Calculated properties

LuLi5 (space group #12) was studied in PET-OMAD-S (machine-learned potential), where its V/N equals 21 A^3/atom. HfZrSeTe3 (space group P1) was studied in r2SCAN+D3(BJ), where its V/N equals 30 A^3/atom. Sn2MnTe4 (space group #12) was studied in SevenNet-l3i5 (machine-learned potential) (remark: doubtful: it relaxed to a cell whose proportions differ from the given one's by over 8%), where its V/N equals 31 A^3/atom. Within DFT (r2SCAN), TaWN2 (space group Pc) is found to have a V/N of 10 A^3/atom. Within PET-OMat-S (machine-learned potential), Ir2CoPtGe4Si4 (space group #10) is found to have a V/N of 16 A^3/atom. Within rVV10, Pb3CdSSe3 (space group Imm2) is found to have a V/N of 28 A^3/atom. Within DFT-PBEsol, SnPbSi6C4Ge4 (space group #38) is found to have a V/N of 17 A^3/atom. Cd2OSe (space group #122) was studied in SCAN+rVV10, where its V/N equals 21 A^3/atom. AcHO2 (space group P21/m) was studied in hybrid DFT (HSE06), where its V/N equals 15 A^3/atom. Ga2NP (space group #1) was studied in DFT (r2SCAN), where its V/N equals 15 A^3/atom. Within DFT-PBEsol, MgIrP (space group #62) is found to have a V/N of 15 A^3/atom. Within MACE-MPA-0 (machine-learned potential), NaMg2AlSe2S2 (space group #42) is found to have a V/N of 25 A^3/atom. Within r2SCAN+D3(BJ)+SOC, Bi5SbS3Te6 (space group #8) is found to have a V/N of 32 A^3/atom. Within hybrid DFT (HSE06), Au4Cu2LiZn2 (space group C2/m) is found to have a V/N of 15 A^3/atom. V3Ir2 (space group #69) was studied in DFT-PBEsol, where its V/N equals 13 A^3/atom. MgIrZn (space group #107) was studied in DFT (r2SCAN), where its V/N equals 15 A^3/atom. Within hybrid DFT (HSE06), ordered Ag2Si0.5Ge0.5S3 (space group #8) is found to have a V/N of 22 A^3/atom. Within SG4, Ti2RuSi2 (space group #127) is found to have a V/N of 14 A^3/atom. Within DFT-PBEsol, ordered Mg0.5Hg0.5Se (space group #8) is found to have a V/N of 27 A^3/atom. Within DFT (r2SCAN), ordered LiSi1.5Ge0.5As3 (space group #1) is found to have a V/N of 22 A^3/atom. Rb2NaMnO4 (space group P21/m) was studied in hybrid DFT (HSE06), where its V/N equals 18 A^3/atom. In the lab, it shows a volume of 17.55 Å³/atom (293 K, diffraction). Pd3B (space group #182) was studied in DFT-PBEsol, where its V/N equals 13 A^3/atom. In experiments on Pd3B (Pnma), the volume is 12.49 Å³/atom (diffraction). CaWO4 (space group #141) was studied in r2SCAN+rVV10, where its V/N equals 15 A^3/atom. As measured, CaWO4 (I41/a) has a volume of 13.03 Å³/atom (diffraction). Within PET-OMat-S (machine-learned potential), Cd3Hg3S4Se2 (space group #1) is found to have a V/N of 28 A^3/atom. Within DFT-PBEsol, Hf2B3 (space group Cmcm) is found to have a V/N of 11 A^3/atom. ordered MgZn2In0.5Ga1.5O6 (space group #6) was studied in DFT (LDA), where its V/N equals 11 A^3/atom. La2Si2O7 (space group #96) was studied in SevenNet-0 (machine-learned potential), where its V/N equals 14 A^3/atom. Experiment gives La2Si2O7 (P-1) a volume of 13.17 Å³/atom (diffraction). Within PET-MAD-S 1.6 (machine-learned potential), CuZn8 (space group I4/mmm) is found to have a V/N of 14 A^3/atom. ordered Ba0.5Ca0.5Te2 (space group #125) was studied in r2SCAN+D3(BJ)-ATM, where its V/N equals 35 A^3/atom. HfZr5VSb2 (space group #38) was studied in DFT-PBEsol, where its V/N equals 21 A^3/atom. Nb2NiGe2 (space group #12) was studied in DFT-PBEsol, where its V/N equals 15 A^3/atom. Ca4Mg5Sc (space group P4/mmm) was studied in DFT-PBEsol, where its V/N equals 29 A^3/atom.